Calculations on SiGe [Pm] with DFT-LDA yield a bulk elastic modulus of 86 GPa. With r2SCAN meta-GGA, we obtain for W3GeSi5 [Fmm2] (at 8 GPa) a longest Si–neighbour distance in the first coordination sphere of 2.634 Å and a dilatation ΔV/V of -3.254 %. Calculations on W2PtNi [Pmmm] with GGA-PBE (remark: without LO-TO splitting) yield a highest optical phonon frequency at Γ of 213 1/cm. With r2SCAN meta-GGA, we obtain for H4NF Ih (biaxial ε∥ = -1%, (0001) plane) a lowest Γ-point phonon frequency excluding acoustic modes (imaginary reported as negative) of 55.98 1/cm, a mean electronic dielectric constant ε∞ of 1.744, a directionally averaged long-wavelength refractive index of 1.321 and a birefringence (ne − no) of 0.002. In the lab, unstrained H4NF (solid, P63mc) shows a refractive index of 1.315 (at 589 nm). Calculations on TiNbGe2 [Cmmm] (at 10 GPa) with r2SCAN meta-GGA yield an atomic volume of 15 Å³ per atom. Calculations on Ag2Sb2S3Te3 [Cm] with PBE+D3(BJ) yield a N(EF) of 0.176 states/eV per atom. With PBE+D3(BJ), we obtain for In3GaSe2S2 [P3m1] a second-order elastic constant C13 of 11.82 GPa, a second-order elastic constant C33 of 37.57 GPa, a second-order elastic constant C44 of 9.09 GPa and a ν_VRH of 0.266. Calculations on SrCaMoWO8 [I-4] (biaxial ε∥ = +3%, (001) plane) with GGA-PBE (remark: doubtful) yield a hole effective mass (harmonic mean over directions) of 2.829 m₀. With HSE06@PBE, we obtain for WMo3S8 [Pmm2] ((010) plane strained biaxially by +2%, remaining dimensions unchanged) a theoretical E_gap of 1.2 eV. Calculations on half-Heusler YNiBi (biaxial ε∥ = +3%, (001) plane) with r2SCAN+rVV10 yield a lowest Γ-point phonon frequency excluding acoustic modes (imaginary reported as negative) of 131.4 1/cm. With MACE-MPA-0 (machine-learned potential), we obtain for Mg2CdZnO4 [Pm] a lowest Γ-point phonon frequency excluding acoustic modes (imaginary reported as negative) of 75.50 1/cm. With GGA-PBEsol, we obtain for ScAl3O6 [Cm] (remark: doubtful) an electron effective mass of 1.56 m₀. Calculations on Sb2Cl3Br3 [Pm] with DFT-LDA yield a hole effective mass (harmonic mean over directions) of 1.906 m₀. With revPBE+D3(BJ), we obtain for rocksalt silver iodide a theoretical E_gap of 0.7 eV. Measurements on AgI (phase not stated) find a band gap of 2.9 eV (298 K, direct). Calculations on WMoN2 [Pmm2] with RPBE yield a formation enthalpy of -0.2 eV/atom. With GGA-PBEsol, we obtain for L11 NiCu an atomic volume of 11 Å³ per atom. With WC, we obtain for TiVO4 [P-421m] (-1% [001] uniaxial strain) a DOS near EF (about ±0.4 eV) of 0.378 states/eV per atom, a spin polarisation of the electronic states near the Fermi level of 84.63 % and a maximum spin magnetic moment on a single atom of 0.877 μ_B. Calculations on RbMnB3F12 [Cm] with r2SCAN meta-GGA yield a maximum spin magnetic moment on a single atom of 4.660 μ_B. With PBE0@PBE, we obtain for a two-dimensional structure of Bi3AsSe6 a theoretical minimum direct energy gap of 2.268 eV. With r2SCAN meta-GGA, we obtain for famatinite (Cu3SbS4) (biaxial ε∥ = -1%, (001) plane) a lattice constant a of 5.318 Å, a lattice constant c of 10.87 Å, a volumetric mass density of 4.758 g cm⁻³, an average distance from each atom to its closest neighbor of 2.302 Å, a shortest S nearest-neighbour distance of 2.282 Å and a longest S–neighbour distance in the first coordination sphere of 2.433 Å. Experiment gives unstrained Cu3SbS4 (I-42m) a = 5.38 Å (X-ray powder photographs). Experiment gives unstrained Cu3SbS4 (famatinite, I-42m) a density of 4.52 g/cm³ (given as specific gravity). With HSE06 hybrid DFT, we obtain for Mg2HfSiO6 [R3] a theoretical minimum direct energy gap of 6.554 eV. With GGA-PBE, we obtain for Ag2CdSiSe4 [Aem2] an electron effective mass of 0.09 m₀. With PBEsol+SOC, we obtain for Cd2SSe [P3m1] a theoretical minimum direct energy gap of 0.469 eV. With GGA-PBEsol, we obtain for RuBi2FeO6 [R3] an atomic volume of 12 Å³ per atom. Calculations on NbZrCrN3 [I4mm] with GGA-PBE yield a formation enthalpy of -1.0 eV/atom. Calculations on Mo2Rh [Fm-3m] with SevenNet-l3i5 (machine-learned potential) yield a formation enthalpy of 0.6 eV/atom. With DFT-LDA, we obtain for Mn2NiSSe2 [P3m1] a DOS near EF (about ±0.2 eV) of 0.572 states/eV per atom, a spin polarisation of the electronic states near the Fermi level of 3.16 % and a maximum spin magnetic moment on a single atom of 3.682 μ_B. With DFT-LDA, we obtain for aluminum antimonide [Pa-3] an atomic volume of 26 Å³ per atom. Experiment gives AlSb (F-43m) a volume of 28.86 Å³/atom (diffraction). With MACE-MPA-0 (machine-learned potential), we obtain for Al2AsSb [P-4m2] (biaxial ε∥ = +1%, (001) plane) an E_strained − E_unstrained of 1.217 meV atom⁻¹ and an average in-plane normal stress (+ tensile, − compressive) of 0.731 GPa. With SCAN, we obtain for Ti3Pd3GeSi2 [P-62m] (biaxial ε∥ = -3.6%, (0001) plane) a DOS near EF (about ±0.2 eV) of 0.555 states/eV per atom. Calculations on TiSn3S8 [R-3m] (+1% [11-20] uniaxial strain) with GGA-PBEsol yield an atomic volume of 22 Å³ per atom. With PBE+D3(BJ), we obtain for gallium arsenide [P63/mmc] (remark: without LO-TO splitting) a highest optical phonon frequency at Γ of 162 1/cm. In the lab, GaAs (F-43m) shows a highest zone-centre phonon of 269 cm⁻¹ (far-infrared ellipsometry).